We ran r2SCAN+U on Ni17Rh2O20 (P-1) and found that its mean atomic volume is 9 Å^3/atom. We ran r²SCAN on L12 Ag3Au and found that its mean atomic volume is 17 Å^3/atom. When Bi4 Hf1 O24 Pb1 Sr10 (P-1, No. 2) is calculated with r²SCAN, the mean atomic volume is 15 Å^3/atom. When Cd8 Ga1 P15 (P1, No. 1) is calculated with r2SCANh, the mean atomic volume is 23 Å^3/atom. When Hf7O8N4 (P-1) is calculated with r²SCAN, the mean atomic volume is 12 Å^3/atom. We ran r²SCAN on Ta11WB6 (Cm) and found that its mean atomic volume is 13 Å^3/atom. When Mg1 Mn1 Sc4 Te8 (F-43m, No. 216) is calculated with r²SCAN, the mean atomic volume is 31 Å^3/atom. When Ga3 Ir1 Ni2 (P-3m1, No. 164) is calculated with r²SCAN, the mean atomic volume is 13 Å^3/atom. When N4 Sc1 W2 (Pnnm, No. 58) is calculated with r²SCAN, the mean atomic volume is 11 Å^3/atom. When Al8 Ca4 Ir1 La4 Pd31 (Pmmm, No. 47) is calculated with r²SCAN, the mean atomic volume is 17 Å^3/atom. When layered perovskite SRO214 (I4/mmm, No. 139) is calculated with r²SCAN, the mean atomic volume is 14 Å^3/atom. Experimentally, Sr2RuO4 (I4/mmm) has a volume of 13.64 Å³/atom (diffraction). We ran r²SCAN on B1 Mn4 Sb2 (I4/mcm, No. 140) and found that its mean atomic volume is 16 Å^3/atom. We ran HSE on As1 Pd3 (P42/n, No. 86) and found that its mean atomic volume is 15 Å^3/atom. When O6 Tl3 Y1 (Ia-3, No. 206) is calculated with r²SCAN, the mean atomic volume is 15 Å^3/atom. When Ga1 Ir2 Ta1 (Fm-3m, No. 225) is calculated with r²SCAN, the mean atomic volume is 15 Å^3/atom. We ran r2SCAN+rVV10 on Ca3GeSe3S (R3m) and found that its mean atomic volume is 24 Å^3/atom. We ran r²SCAN on C4 Ti4 W1 (I4/m, No. 87) and found that its mean atomic volume is 11 Å^3/atom. We ran HSE on Mg3ZnO4 (C2/m) and found that its mean atomic volume is 11 Å^3/atom. When Nb7VN12 (Pm) is calculated with r²SCAN, the mean atomic volume is 10 Å^3/atom. We ran r²SCAN on N15 V14 (R-3m, No. 166) and found that its mean atomic volume is 8 Å^3/atom. We ran r²SCAN on NbMoAs2S4 (P21/c) and found that its mean atomic volume is 21 Å^3/atom. We ran r²SCAN on K2 N8 O4 Sc3 Zr6 (Cm, No. 8) and found that its mean atomic volume is 14 Å^3/atom. When magnesium difluoride (P2/m, No. 10) is calculated with r2SCAN+rVV10, the mean atomic volume is 11 Å^3/atom. In experiments on MgF2 (P42/mnm), the volume is 10.73 Å³/atom (diffraction). We ran r²SCAN on CsSc3Rh2Sn (I4/mmm) and found that its mean atomic volume is 25 Å^3/atom.